Formula, Symmetry, System, Method, Remark, Result, expt.
Pd3Ni3Mn2N2, "P4mm, No. 99", -, MACE-MPA-0 (machine-learned potential), without LO-TO splitting, highest phonon wavenumber at q = 0 (without LO–TO splitting) 615 cm^-1, -
W2NbCrN4, "P3m1, No. 156", -, PET-OMat-S (machine-learned potential), -, bulk modulus 305 GPa, -
M'-YTaO4, "P2/c, No. 13", under biaxial strain of -2.25% in the (001) plane, HSE06, -, theoretical bandgap energy 5.63 eV, "YTaO4 (P2/c): optical gap 5.1 eV (at an unstated temperature, from absorption and luminescence, on a powder)"
ScLuAl2O6, P4/mmm, -, PBE, -, hole effective mass (harmonic mean over directions) 0.697 m₀, -
InGaAl2O6, R3, -, SCAN, doubtful: it includes the strain energy of another functional's geometry, heat of formation -2.65 eV atom⁻¹, -
Li3Co4O4F3, "I4/mmm, No. 139", under biaxial strain of +2% in the (001) plane, PBE, -, perpendicular strain ε⊥ along the (001) normal -1.779 %, -
FeCuZnAl, "P4mm, No. 99", pressure: 8 GPa, PBE, -, N(E) within ~0.2 eV of EF 0.526 states/eV per atom; mean magnitude of the group velocity on the Fermi surface 3.641 10⁵ m/s; degree of spin polarisation around EF -29.67 %; maximum spin magnetic moment on a single atom 2.024 μB, -
10H-ZnS, "P6_3mc, No. 186", under uniaxial strain of -1.5% in the [11-20] direction, PBEsol, -, me* 0.17 m₀, unstrained ZnS (phase not stated): electron mass 0.28 m_e (at Γ)
Eu5Mn2Si6, "R-3m, No. 166", -, PBE+U, -, magnetization M 2.84 μB/atom, -
Sr2CaTa3O9, "Cmmm, No. 65", -, PBE, -, volume per atom 13.3 Å^3/atom, -
zinc-blende Sn0.5Ge0.5, -, pressure: 4.5 GPa, r2SCAN, doubtful: the gap is so narrow that the bands may be crossed or inverted, theoretical bandgap energy 0.14 eV, -
CdHgBr4, P-4m2, -1% biaxial strain in the (001) plane, PBE+D3(BJ), -, lattice parameter a 4.132 Å; cell parameter along the c axis 11.58 Å; crystal density 5.311 g/cm³; average distance from each atom to its closest neighbor 2.646 Å; shortest Hg–neighbor distance in the first coordination shell 2.663 Å; distance from mercury to the furthest atom in its first coordination sphere 2.663 Å, -